Simulation summary

Compound  Space group  Case  Functional  Remark  Result  experimental value
L12 TaIr3  Pm-3m  -  PET-OMAD-S (machine-learned potential)  -  shear modulus (Hill average) 205.4 GPa; Young's modulus (Hill average) 508.5 GPa; elastic constant C11 528.2 GPa; elastic constant C12 220.5 GPa; elastic constant C44 249.3 GPa; Poisson's ratio (Hill average) 0.238  -
R-phase bismuth ferrite  -  10 GPa  SevenNet-l3i5 (machine-learned potential)  without LO-TO splitting  highest zone-center phonon frequency 550 cm⁻¹  BiFeO3 (rhombohedral R3c) at ambient pressure: highest zone-centre phonon = 525 cm⁻¹ (bulk sample, E mode, Raman spectroscopy)
trigonal titanium disulfide (TiS2)  P-3m1  -1.2% [1-100] uniaxial strain  DFT (LDA)  -  lowest optical phonon at the zone centre (negative if imaginary) 198.9 cm⁻¹  -
tetragonal Nb2PbBaO6  I4/mmm  -  DFT (r2SCAN)  -  lattice constant a 5.776 Å; lattice constant c 8.134 Å; density 7.664 g/cm³; mean distance to the nearest neighbour 2.207 Å  -
Sc3Al2InN6  P-1  P-1 order with 43% unlike pairs  DFT (PBEsol)  -  hole mass (harmonic mean over directions) 0.473 m_e; energy relative to the Cm order -3.799 meV/atom  -
rhombohedral tin telluride (SnTe)  R-3m  at the lattice parameters of GeTe  rVV10  -  shear modulus (Hill average) 30.88 GPa; Young's modulus (Hill average) 80.71 GPa; Poisson's ratio (Hill average) 0.307; longitudinal speed of sound in a polycrystal 3.990 km/s; transverse speed of sound in a polycrystal 2.105 km/s; elastic Debye temperature 227.2 K  unstrained SnTe (Fm-3m): shear modulus = 20.8 GPa (isotropic average of measured elastic constants), Young's modulus = 51.2 GPa (ultrasonic pulse echo), Poisson's ratio = 0.267 (isotropic average of measured elastic constants), longitudinal speed of sound = 3250 m/s (ultrasonic pulse echo), transverse speed of sound = 1750 m/s (ultrasonic pulse echo); unstrained SnTe (phase not stated): Debye temperature = 132 K (85 to 250 K, from Mössbauer recoil-free fraction, Mössbauer effect)
orthorhombic ordered Sn0.25Ge0.75O2  Immm  -2.4% [010] uniaxial strain  DFT (PBEsol)  -  hole mass (harmonic mean over directions) 1.301 m_e; energy relative to the unstrained cell 7.468 meV/atom; uniaxial stress, positive in tension -9.576 GPa  -
monoclinic Mo2F5  C2/c  -  DFT (r2SCAN)  not the ground state; doubtful  hole mass (harmonic mean over directions) 2.085 m_e  -